According to PET-OMat-S (machine-learned potential), Cs3As [Fm-3m] has a volume of 46 Å³/atom. Experiment gives Cs3As (P63cm) a volume of 46.77 Å³/atom (293 K, diffraction).

At the PBE0 level, cubic CdSe [F-43m] shows a calculated band gap of 1.9 eV. Experimentally, it has a band gap of 1.7 eV (zincblende, 300 K).

According to DFT (PBEsol), SnMoSSe3 [P3m1] has a density of states within about 0.2 eV of the Fermi level of 0.210 states/eV per atom.

According to PBE+D3, Zn2AsBr [R3m] has a volume of 26 Å³/atom.

At the DFT (PBE) level, TiNiSi4 [R-3m] shows an energy of formation of -0.3 eV/atom.

At the PBE+D3(BJ) level, TeSe5 [C2] (+2.4% biaxial strain parallel to (001)) shows a volume of 26 Å³/atom.

According to PET-OMat-S (machine-learned potential), AlInGa6As8 [I-42m] (+1% uniaxial strain along [100]) has a volume of 25 Å³/atom.

At the DFT (PBEsol) level, LaIrP [I41md] shows a volume of 20 Å³/atom.

At the DFT (PBE) level, SiGe [Pmma] shows a lowest optical phonon at the zone centre (negative if imaginary) of 98.79 cm⁻¹.

At the PBE+D3(BJ) level, Al2AsBr [Cm] (remark: doubtful) shows a density of states within about 0.4 eV of the Fermi level of 0.149 states/eV per atom.

At the DFT (r2SCAN) level, tetragonal perovskite BaTiO3 (remark: doubtful) shows a hole mass (harmonic mean over directions) of 1.230 m_e.

At the DFT (PBEsol) level, Ti3Co2NiSi3 [Amm2] (-1.5% uniaxial strain along [100]) shows a lattice constant a of 3.613 Å, a lattice constant b of 10.38 Å, a lattice constant c of 6.039 Å, a density of 5.931 g/cm³, a mean distance to the nearest neighbour of 2.391 Å and a shortest distance from Ti to its first shell of neighbours of 2.535 Å.

According to PET-OMAD-S (machine-learned potential), Ga4Se3Te3 [Pm] has a volume of 28 Å³/atom.

According to PBEsol+U, PbAl2SnO6 [P4/mmm] has a density of states within about 0.2 eV of the Fermi level of 0.238 states/eV per atom.

According to PBE+D3(BJ), HfSeS [P-3m1] has a lowest optical phonon at the zone centre (negative if imaginary) of 17.14 cm⁻¹.

According to DFT (PBEsol), a two-dimensional (2D) nanosheet of SnSeTe (remark: doubtful: it includes the strain energy of another functional's geometry) has an energy of formation of 0.0 eV/atom.

According to DFT-LDA, Nb4N5 [I4/m] (-4.5% (100) biaxial strain, out-of-plane dimension fixed) has a density of states within about 0.2 eV of the Fermi level of 0.199 states/eV per atom.

According to DFT (r2SCAN), Mn3Ni6InGa2 [P-3m1] (+2.4% biaxial strain in the (0001) plane) has a volume of 13 Å³/atom.

At the PET-OMAD-S (machine-learned potential) level, GaBP2 [P3m1] shows a lowest optical phonon at the zone centre (negative if imaginary) of 59.28 cm⁻¹.

According to DFT-LDA, MgZnF4 [Cmmm] has a lattice constant a of 6.482 Å, a lattice constant b of 6.512 Å, a lattice constant c of 3.054 Å, a density of 4.268 g/cm³, a mean distance to the nearest neighbour of 1.965 Å and a shortest distance from Mg to its first shell of neighbours of 1.950 Å.

At the DFT (PBE) level, TaNbCo4 [P-6m2] (-1.6% biaxial strain parallel to (0001)) shows a strain normal to the (0001) plane of 1.273 %.

At the DFT (PBEsol) level, ZnHgS2 [P4/mmm] shows a density of states within about 0.2 eV of the Fermi level of 0.259 states/eV per atom and a mean Fermi velocity of 7.018 10⁵ m/s.

At the HSE06@PBE level, YInN2 [P21/m] (+1.5% biaxial strain parallel to (010)) shows a calculated band gap of 1.3 eV.

At the PET-MAD-S 1.6 (machine-learned potential) level, MgZn [P-6m2] (+1.5% (0001) biaxial strain, out-of-plane dimension fixed) (remark: without LO-TO splitting) shows a top optical phonon of 251 cm-1.

According to rev-vdW-DF2, Sb4SeTe5 [Cm] (at p = 4 GPa) has a volume of 28 Å³/atom.

At the hybrid DFT (HSE06) level, Sr3V2O8 [R-3m] shows a calculated smallest direct gap of 5.431 eV. In the lab, it shows a band gap of 3.75 eV (powder, UV-vis diffuse reflectance).

According to GFN1-xTB (tight binding), W3MoS8 [P-6m2] (+3.6% shear strain between [0001] and [11-20]) (remark: doubtful: it relaxed to a cell whose proportions differ from the given one's by over 8%) has an energy relative to the unstrained cell of 0.697 meV/atom and a shear stress of 0.341 GPa.

According to DFT (PBEsol), Sc2GaPAs2 [P-6m2] has a density of states within about 0.2 eV of the Fermi level of 0.337 states/eV per atom.

At the PET-OMat-S (machine-learned potential) level, CaZrSi2 [Amm2] (+2% biaxial strain in the (001) plane) shows an energy relative to the unstrained cell of 9.816 meV/atom and a mean in-plane stress, positive in tension of 3.782 GPa.

According to DFT (PBEsol), KCr3O8 [C2/m] (under uniaxial strain of -1% in the [001] direction) (remark: doubtful: the gap is so narrow that the bands may be inverted) has a hole mass (harmonic mean over directions) of 2.316 m_e.

According to PBE0@PBE, BaSrCd4As4 [P-3m1] (at p = 2 GPa) has a calculated smallest direct gap of 1.534 eV.

At the GFN1-xTB (tight binding) level, SnSi5 [P3m1] shows a shear modulus (Hill average) of 37.00 GPa, a Young's modulus (Hill average) of 95.49 GPa, an elastic constant C11 of 128.8 GPa, an elastic constant C12 of 49.13 GPa, an elastic constant C13 of 44.00 GPa and an elastic constant C33 of 153.0 GPa.